Simulation summary

Ca₂ClO₃Ru (No. 26) / HSE / Heyd–Scuseria–Ernzerhof (HSE06) energy gap Eg: 1.21 eV
BaMnO₂ (No. 15) / HSE / Heyd–Scuseria–Ernzerhof (HSE06) energy gap Eg: 2.17 eV
monoclinic double perovskite CoIrO₆Sr₂ (No. 12) / HSE / Heyd–Scuseria–Ernzerhof (HSE06) energy gap Eg: 0.00 eV
V2TcO6Cl2 (P-3m1) / HSE / Heyd–Scuseria–Ernzerhof (HSE06) energy gap Eg: 1.94 eV
ZnFeF4 (Cmmm) / HSE / Heyd–Scuseria–Ernzerhof (HSE06) energy gap Eg: 2.84 eV
FeP₂RbZn (No. 119) / HSE / Heyd–Scuseria–Ernzerhof (HSE06) energy gap Eg: 0.94 eV
europium(II) sulfate (No. 88) / HSE / Heyd–Scuseria–Ernzerhof (HSE06) energy gap Eg: 4.33 eV
infinite-layer CuO₂Sr / HSE / Heyd–Scuseria–Ernzerhof (HSE06) energy gap Eg: 2.16 eV; vs expt.: CuO2Sr (Cmcm): band gap = 1.42 eV (single crystal, 300 K, polarized absorption)
O'3-sodium manganese dioxide / HSE / Heyd–Scuseria–Ernzerhof (HSE06) energy gap Eg: 3.61 eV
Cu₄FeLiO₈ (No. 216) / HSE / Heyd–Scuseria–Ernzerhof (HSE06) energy gap Eg: 1.73 eV
CoF₆LiPd (No. 163) / HSE / Heyd–Scuseria–Ernzerhof (HSE06) energy gap Eg: 4.04 eV
Cl₅MnRb₂ (No. 123) / HSE / Heyd–Scuseria–Ernzerhof (HSE06) energy gap Eg: 2.25 eV
K₄NiO₄ (No. 2) / HSE / Heyd–Scuseria–Ernzerhof (HSE06) energy gap Eg: 2.01 eV
ClFeI₅Th (No. 1) / HSE / Heyd–Scuseria–Ernzerhof (HSE06) energy gap Eg: 3.00 eV
Cu₂Na₃O₆Os (No. 12) / HSE / Heyd–Scuseria–Ernzerhof (HSE06) energy gap Eg: 2.86 eV
Sr2CoReO6 (P21/c) / HSE / Heyd–Scuseria–Ernzerhof (HSE06) energy gap Eg: 1.33 eV